First-principles data

At the a Pourbaix diagram (r2SCAN, with tabulated energies of ions and oxides) level, pyrochlore Ca2Ir2O7 (pH: 7) shows a ΔG_pbx (pH 7, 1.23 V) of 0.17 eV/atom, a dissolved plus gaseous atom fraction on an O- and H-free basis (pH = 7, E = 1.23 V) of 50 % and a V(O-containing solid products)/V(parent) at pH 7, E = 1.23 V of 0.5.